Formula; Space group; Functional; Second-order elastic constant C33 [GPa]; Second-order elastic constant C44 [GPa]; Second-order elastic constant C66 [GPa]; expt.
pyrite FeS2; Pa-3, cubic; PBE+D3; 437; 121; 121; C44 109.4 GPa (single crystal, 300 K)
MnP-type CoP; -; HSE06; 352; 108; 122; -
LiF; -; r2SCAN+D3; 152; 69.4; 69.4; C44 62.8 GPa (NaCl type, single crystal)
hcp Tb; P63/mmc; BEEF-vdW; 84.1; 22.7; 23.7; C33 74.4 GPa (hexagonal, single crystal, 298 K), C44 21.4 GPa (single crystal, 295 K, ultrasonic pulse superposition)
pyrochlore Yb2Ti2O7; -; revPBE+D3; 319; 91.4; 91.4; -
C; Fd-3m; HSE06+D3; 1152; 623; 623; C44 576 GPa (diamond, single crystal, 298 K, adiabatic)
bixbyite Sc2O3; -; MS2; 283; 91.1; 91.1; -
NbRh3; Pm-3m; vdW-DF2; 318; 140; 140; -
rock-salt SnTe; Fm-3m, cubic; r2SCAN0; 133; 19.6; 19.6; C44 11.72 GPa (298 K)
scheelite-type BaWO4; -; HSEsol; 87.1; 28.9; 38.3; -
sinoite (Si2ON2); -; BLYP; 328; 135; 74.3; -
skutterudite RhSb3; -; AM05; 192; 49.0; 49.0; -
corundum-type Ti2O3; -; BEEF-vdW; 292; 93.7; 88.8; -
alpha-Gd; -; r2SCANh; 85.6; 24.9; 27.5; C33 71.23 GPa (single crystal, 300 K), C44 20.7 GPa (hcp, single crystal, 298 K)
scheelite-type BaMoO4; I41/a; PBE0; 83.6; 27.8; 31.4; -
Zr2SnC MAX phase; P6_3/mmc, hexagonal; r2SCANh; 243; 99.2; 85.7; -
B2 RuAl; Pm-3m, cubic; r2SCAN+D4; 355; 138; 138; -
CuAl2-type Zr2Ni; -; MS2; 172; 30.4; 8.4; C33 147 GPa (CuAl2 (C16) type), C44 23.99 GPa (single crystal, 293 K), C66 9.66 GPa (single crystal, 293 K)
strontianite (SrCO3); Pnma, orthorhombic; BEEF-vdW; 90.4; 31.4; 22.2; -
Zr2InC MAX phase; -; LAK; 223; 76.1; 97.1; -
WB4; P6_3/mmc, hexagonal; r2SCAN+rVV10; 1025; 178; 233; -
Sr2Co2O5; Ima2; LDA; 228; 46.1; 57.4; -
rhombohedral BiFeO3; R3c, rhombohedral; r2SCANh; 155; 32.9; 55.7; C44 40 GPa (by acoustic pump-probe spectroscopy, on a single crystal)
CeS; Fm-3m; RPBE; 195; 30.0; 30.0; -
AlB2-type MgB2; P6/mmm; PBEsol; 267; 75.3; 185; -
bcc Fe; Im-3m, cubic; r2SCAN+D3; 232; 102; 102; C44 116.4 GPa (α, single crystal)
BaSO4; Pnma; r2SCANh; 112; 7.2; 25.4; -
A15 Nb3Sn; Pm-3n, cubic; BEEF-vdW; 219; 26.7; 26.7; C44 40.8 GPa (A15)
Cs2CuCl4; Pnma; optB88-vdW; 28.7; 1.9; 4.2; -
hcp Sc; P63/mmc; HSE06; 141; 40.1; 34.4; C33 107 GPa (hcp, 300 K), C44 27.7 GPa (hcp, single crystal, 298 K), C66 26.8 GPa (hcp, single crystal, 298 K)
LaPO4; P2_1/c, monoclinic; vdW-DF3-opt2; 188; 46.7; 45.8; -
La2Zr2O7; Fd-3m, cubic; revPBE+D3; 266; 87.4; 87.4; -